Task: estimate the MACE-MPA-0 (machine-learned potential) result for In3As2Sb [I-4m2].
Answer: elastic stiffness constant C44 27.45 GPa, Poisson's ratio νH in the Hill approximation 0.324, theoretical Vickers hardness (Hv, empirical model) 2.825 GPa, polycrystalline longitudinal sound velocity 3.667 km/s, transverse sound velocity vt of the polycrystalline aggregate 1.869 km/s and Debye temperature from elastic constants 196.7 K

When InN (P63mc) is measured, the Vickers hardness is 11.2 GPa and the Debye temperature is 660 K (wurtzite, calorimetric, calorimetry). When InN (P63mc) is measured, the C44 is 55 GPa (film, grazing-incidence inelastic x-ray scattering).
Task: estimate the DFT-PBE result for wurtzite InN (remark: doubtful).
Answer: elastic stiffness constant C44 46.86 GPa, Poisson's ratio νH in the Hill approximation 0.311, theoretical Vickers hardness (Hv, empirical model) 7.994 GPa, polycrystalline longitudinal sound velocity 5.370 km/s, transverse sound velocity vt of the polycrystalline aggregate 2.813 km/s and Debye temperature from elastic constants 371.8 K

Q: What does SevenNet-l3i5+D3(BJ) (machine-learned potential) give for InGaSe2 [R3m]?
A: The elastic stiffness constant C44 is 7.05 GPa and the Poisson's ratio νH in the Hill approximation is 0.312.

Task: estimate the MACE-MPA-0 (machine-learned potential) result for TiYAl₂O₆ [P4/mmm].
Answer: elastic stiffness constant C44 75.53 GPa

Q: What does PET-OMAD-S (machine-learned potential) give for GeSi₉ [R3m]?
A: The elastic stiffness constant C44 is 44.42 GPa, the Poisson's ratio νH in the Hill approximation is 0.257, the theoretical Vickers hardness (Hv, empirical model) is 7.478 GPa, the polycrystalline longitudinal sound velocity is 7.540 km/s, the transverse sound velocity vt of the polycrystalline aggregate is 4.310 km/s and the Debye temperature from elastic constants is 522.9 K.

Task: estimate the PET-MAD-S 1.6 (machine-learned potential) result for HfZrSi₂ [P4/mmm].
Answer: elastic stiffness constant C44 13.45 GPa, Poisson's ratio νH in the Hill approximation 0.342, polycrystalline longitudinal sound velocity 5.084 km/s, transverse sound velocity vt of the polycrystalline aggregate 2.494 km/s and Debye temperature from elastic constants 311.8 K

Task: estimate the SevenNet-l3i5 (machine-learned potential) result for LiNbBr3 [P63/mmc] (remark: doubtful: it relaxed to a cell whose proportions differ from the given one's by over 8%).
Answer: elastic stiffness constant C44 0.39 GPa

Q: What does MACE-MPA-0 (machine-learned potential) give for Mn₆ZnGaC₂ [P4/mmm]?
A: The elastic stiffness constant C44 is 82.82 GPa.